r2SCAN+rVV10 predicts that Rb2NaLiO2 (Ibam) has an electron effective mass m* of 0.40 mₑ. r²SCAN predicts that ZnGeF6 (#225) has a slope of Eg versus pressure of 20.3 meV/GPa, a calculated derivative of the band gap with respect to ln V of -2.03 eV, a calculated volume deformation potential of the minimum direct band gap of -2.03 eV and a bulk modulus (K) of 99.8 GPa. r2SCAN+rVV10 gives Ba6SnTe3I2 (#12) a shortest Ba–Sn distance of 3.43 Å, a shortest Ba–Te distance of 3.45 Å and a shortest Ba–I distance of 3.62 Å. r2SCAN+rVV10 shifted to the HSE06 gap predicts that Y2MnSe4 (yttrium manganese selenide) (#227) has a refractive index n (λ → ∞) of 2.48, a clamped-ion dielectric permittivity ε(∞) of 6.16, a n(589 nm) of 2.70, an energy at which direct absorption first reaches 1 per micrometre of 2.95 eV, a calculated absorption onset energy minus bandgap of 0.93 eV and an energy at which direct absorption first reaches 10 per micrometre of 3.33 eV. r²SCAN predicts that FePt intermetallic (#51) has a principal EFG component Vzz at the Fe site of -3.74 ×10²¹ V/m² and a quadrupole asymmetry parameter for iron of 0.39. In experiments on SrPd2Sb2 (I4/mmm), the band gap is 0 eV (a metal, no gap). HSE predicts that ThCr2Si2-type SrPd2Sb2 (#139) has a calculated band gap Eg of 0.00 eV. r²SCAN gives SrAu5Al3 intermetallic (#63) a shortest Au–Al distance of 2.47 Å and a shortest Sr–Au distance of 3.48 Å. HSE predicts that LiCrP2O7 (P21) has a magnitude of the largest Cr magnetic moment within atomic spheres of 2.45 μ_B. r²SCAN gives Zr4AlPN2 (#187) a free-carrier plasma frequency of 2.86 eV, a root-mean-square Fermi velocity of 4.07 ×10⁵ m/s, a bulk resistivity × electron mean free path of 26.4 ×10⁻¹⁶ Ω m², a smallest intraband plasma frequency of 2.58 eV, a maximum plasma frequency of 2.99 eV and a ρλ product along the best axis of 25.1 ×10⁻¹⁶ Ω m². r²SCAN predicts that Au2GeSb (#59) has a shortest Au–Ge distance of 2.69 Å and a shortest Au–Sb distance of 2.88 Å. r²SCAN predicts that LiN (Immm) has a density of states at the Fermi level of 0.18 per eV per atom. r2SCAN+rVV10 predicts that C9H19O5P (P-1) has a shortest H–O distance of 0.97 Å, a shortest C–H distance of 1.09 Å, a shortest C–O distance of 1.42 Å and a shortest P–O distance of 1.51 Å. r2SCAN+U shifted to the HSE06 gap predicts that SmTiO3 (samarium titanium oxide) (#62) has a refractive index n (λ → ∞) of 2.24, a clamped-ion dielectric permittivity ε(∞) of 5.00, a n(589 nm) of 2.46, a long-wavelength birefringence of 0.075, a birefringence at 589 nm of 0.200 and an energy at which direct absorption first reaches 1 per micrometre of 2.33 eV. r²SCAN predicts that SrCu2As2 (strontium copper arsenide) (#139) has an average Sr Bader charge of 1.43 e, an average Cu Bader charge of 0.13 e and an average As Bader charge of -0.84 e. r²SCAN predicts that Sc9Sn3N2 (P-3m1) has a ρ × λ (worst axis) of 30.0 ×10⁻¹⁶ Ω m² and a spin polarisation of the current of -13 %. r²SCAN gives Ca2YPd2 (P4/mbm) a reflectivity at 450 nm of 44 %, a reflectivity at 550 nm of 49 %, a reflectivity at 633 nm of 56 % and a reflectivity at 650 nm of 56 %.